Calculated properties

KInTe2 in I4/mcm by r²SCAN → computed E$_g$ 1.4 eV
Mo$_2$S$_4$Se$_2$W in Cm by SevenNet-l3i5+D3(BJ) (machine-learned potential) → E$_{form}$ -0.9 eV/atom
Na2ScCPO7 in P21/m, Ge substituting for P, 1 in 4 by GGA-PBE → net μ$_{spin}$ per cell 1 μB, maximum spin magnetic moment on a single atom 0.070 μB
CsCl-type AlSc by PW91 → computed E$_g$ 0.0 eV
rock-salt ZrN in Fm-3m by r2SCAN+D3(BJ)-ATM → DOS near E$_F$ (about ±0.4 eV) 0.323 states/eV per atom, polycrystalline shear modulus in the Voigt-Reuss-Hill approximation 162.5 GPa, isotropic Young's modulus in the Voigt–Reuss–Hill (VRH) scheme 405.8 GPa, elastic modulus C$_{11}$ 569.6 GPa, elastic modulus C$_{12}$ 118.7 GPa, elastic modulus C$_{44}$ 130.2 GPa [measured: shear modulus 159 GPa (NaCl type), Young's modulus 510 GPa (fcc), C11 471 GPa (295 K, neutron scattering), C12 88 GPa (rock salt), C44 138 GPa (rock salt)]
RhCuAl4 in I422, Au substituting for Rh, 1 in 4 by rSCAN (remark: doubtful: it includes the strain energy of another functional's geometry) → substitutional energy 1.7 eV
GeC3Si12 in R3 by GGA-PBE → V/N 15 Å³/atom
C$_2$NTaZr$_2$ in I4/mmm, neutral nitrogen monovacancy, 30-atom cell, from the pure elements by MS2 (remark: doubtful: it includes the strain energy of another functional's geometry) → ΔE$_f$ 2.2 eV
LaNO$_2$Ti in I2$_1$2$_1$2$_1$, zirconium substitutional on lanthanum, 1 in 6 by PET-OMat-S (machine-learned potential) → substitutional energy 1.3 eV
Hf$_2$S$_2$Se$_4$Zr, niobium substitutional on hafnium (next to 1 S and 5 Se) in a sheet, 1 in 6 by PET-OMat-S+D3(BJ) (machine-learned potential) → substitutional energy 2.1 eV
L10 FeNi in P4/mmm by SevenNet-0 (machine-learned potential) → V/N 11 Å³/atom [measured: volume 11.49 Å³/atom (diffraction)]
α-cristobalite silica, neutral interstitial copper atom, 24-atom cell by GGA-PBEsol → net μ$_{spin}$ per cell 0.925 μB, maximum spin magnetic moment on a single atom 0.271 μB
zinc sulfide in P3m1, chlorine substitutional on sulfur (site 8 of 8), 12.5% Cl by r²SCAN → length of lattice vector a 3.807 angstrom, unit cell dimension c 25.94 angstrom, average nearest-neighbor distance at the 4-coordinate dopant site 2.672 angstrom, relative change in volume per atom 4.059 %
(001) rocksalt silver chloride surface in Fm$\bar{3}$m, 8.4 Å film by GGA-PBE → valence band maximum below the vacuum level 5.6 eV [measured: AgCl (Fm-3m): ionisation energy 6 eV (photoemission threshold)]
Ga$_2$N$_5$Sc$_3$ in C2/m by GGA-PBEsol → compression modulus 211 GPa
LuF3 in P-3c1, (0001) surface, 6.8 Å film by optB88-vdW (remark: doubtful: it includes the strain energy of another functional's geometry) → specific surface energy 0.8 J m⁻²